First-principles data

Calculations on Li₄Ni₉Si₃ (R32, No. 155) with DFT-r2SCAN yield an average volume per atom of 10.7 Å3/atom.

With r2SCANh, we obtain for M'-YTaO₄ an average volume per atom of 12.2 Å3/atom. When it is measured, the volume is 12.22 Å³/atom (diffraction).

Calculations on TcMnGa2 (Fm-3m) with DFT-r2SCAN yield a formation enthalpy of -0.18 eV/atom.

Calculations on Ba₃InO₄F (P4̄3m, No. 215) with DFT-r2SCAN yield a formation enthalpy of -2.74 eV/atom.

Calculations on CaMnN₂ (R3̄m, No. 166) with DFT-r2SCAN yield a largest atomic magnetic moment of 2.76 μ_B, a μ_0M_s of 0.00 T and an energy advantage of parallel spin alignment over the best alternative arrangement of -5 meV per magnetic atom.

Calculations on NaMn2AlO6 (C2/m) with r2SCAN+rVV10 yield an average volume per atom of 11.5 Å3/atom.

With DFT-r2SCAN, we obtain for Ti₂Cu₂In (P4/mbm, No. 127) a formation enthalpy of -0.19 eV/atom.

Calculations on K₂NaScBi₂ (Ibam, No. 72) with DFT-HSE06 yield a computed E_gap of 1.37 eV.

Calculations on LiCu₉Fe₁₀O₂₀ (P2/m, No. 10) with r2SCAN+U yield a compression modulus of 157 GPa.

Calculations on Pb₃ScAl₃O₆(PO₄)₂ (P321, No. 150) with r2SCAN+rVV10 yield a magnetization M of 0.00 μ_B/atom.

Calculations on Er2Cl3 (C2/m) with vdW-DF3-opt2 yield an average volume per atom of 24.4 Å3/atom.

With r2SCAN+D4, we obtain for Nb₂Br₅Cl₃ (Cc, No. 9) a magnetization M of 0.00 μ_B/atom.

Calculations on LiRhF₄ (P2₁/c, No. 14) with r2SCAN+rVV10 yield a ρ of 4.80 g/cm3, an energy relative to competing phases of 11 meV/atom and a cohesive energy E_c of 4.12 eV/atom.

Calculations on tistarite (Ti₂O₃) with DFT-r2SCAN yield a ρ of 4.63 g/cm3, a cohesive energy E_c of 6.74 eV/atom and a DOS(E_F) of 0.214 per eV per atom. As measured, Ti2O3 (R-3c) has a density of 4.578 g/cm³ (α-Al2O3 type, 300 K, X-ray density) and a cohesive energy of 6.7 eV per atom (heat of atomization of crystalline solid).

Calculations on Pb₂Sn₃Te₅ (R3̄m, No. 166) with DFT-r2SCAN yield a compression modulus of 43 GPa.

Calculations on MnGaO₂(OH)·H₂O (Pc, No. 7) with r2SCAN+U+rVV10 yield a largest atomic magnetic moment of 4.15 μ_B, a μ_0M_s of 0.00 T and an energy advantage of parallel spin alignment over the best alternative arrangement of -10 meV per magnetic atom.